DFT results

ordered Ge₀.₅SiSn₀.₅C(11-20) surface (P3m1, no. 156), 7.0 Å thick film
functional: GGA-PBEsol
calculated energy gap: 0.00 eV

ordered Al₀.₂₅In₀.₇₅N (P-43m, no. 215)
functional: HSE06@PBE
calculated energy gap: 1.50 eV

rocksalt lithium chloride
functional: GW (G0W0@PBE)
calculated energy gap: 8.96 eV
experiment: band gap = 9.5 eV (rock-salt, approximate)

ScZr2C3 (I4/mmm)
functional: DFT-LDA
calculated energy gap: 0.00 eV

Bi₅SbSe₉, 2D sheet
functional: HSE06+D3(BJ)
calculated energy gap: 1.33 eV

arsenic trisulfide (As₂S₃), 2D sheet
functional: HSEsol
calculated energy gap: 3.22 eV

Ga2AlAs2Sb (I-4m2), (100) surface, 4.2 Å film
functional: HSE06@PBE
calculated energy gap: 1.63 eV

Ge₅Si(010) surface (Imm2, no. 44), 6.1 Å film with H-terminated surfaces
functional: GGA-PBE
calculated energy gap: 1.24 eV

ordered WSe₁.₅S₀.₅ (Cm, no. 8), 2D sheet, 2-layer slab
functional: r2SCAN+D3(BJ)
calculated energy gap: 1.31 eV

Zn3CdSe2S2 (Pm)
functional: HSE06@PBE
calculated energy gap: 2.40 eV

iron palladium (FePd) (P6₃/mmc, no. 194)
functional: DFT-LDA
calculated energy gap: 0.00 eV

GaIn₂B₃N₆ (P-6, no. 174)
functional: r2SCAN+rVV10
calculated energy gap: 2.11 eV

ScHf5 (P-62m), (10-10) surface, 14.3 Å film
functional: r²SCAN
calculated energy gap: 0.00 eV

HfTi₂CN₂ (P-3m1, no. 164)
functional: GGA-PBEsol
calculated energy gap: 0.00 eV

AlIn3B2P2As4 (C2)
functional: GGA-PBE
remark: doubtful: the gap is so narrow that the bands may be crossed or inverted
calculated energy gap: 0.10 eV

matlockite-type BaFCl
functional: GGA-PBE
calculated energy gap: 5.45 eV

ordered GaP₀.₅Sb₀.₅ (Pmn2₁, no. 31)
functional: RPBE
calculated energy gap: 0.00 eV

aluminum arsenide (AlAs)
functional: GW (G0W0@PBEsol)
calculated energy gap: 1.92 eV
experiment: band gap = 2.16 eV (approximate)

Zr₃GeSi₂N₈ (Pm, no. 6)
functional: AM05
calculated energy gap: 1.77 eV

rocksalt lead telluride(001) surface, 13.1 Å thick film
functional: HSE
calculated energy gap: 1.63 eV
experiment: bulk PbTe (rock salt, Fm-3m): band gap = 0.19 eV (4 K, earlier experiment)

ordered AlTa₀.₇₅Nb₀.₂₅O₄ (Immm, no. 71)
functional: GGA-PBE
calculated energy gap: 1.66 eV

ordered Mg₀.₄Zn₀.₆S(11-20) surface (R3m, no. 160), 7.7 Å thick film
functional: HSEsol
calculated energy gap: 3.90 eV

AlY₂N₃ (Immm, no. 71)
functional: GGA-PBE
calculated energy gap: 0.70 eV

vacancy-ordered double perovskite cesium zirconium chloride
functional: r²SCAN
calculated energy gap: 4.10 eV
experiment: Cs2ZrCl6 (Fm-3m): optical gap = 4.77 eV (nanostructure, UV-visible absorption onset)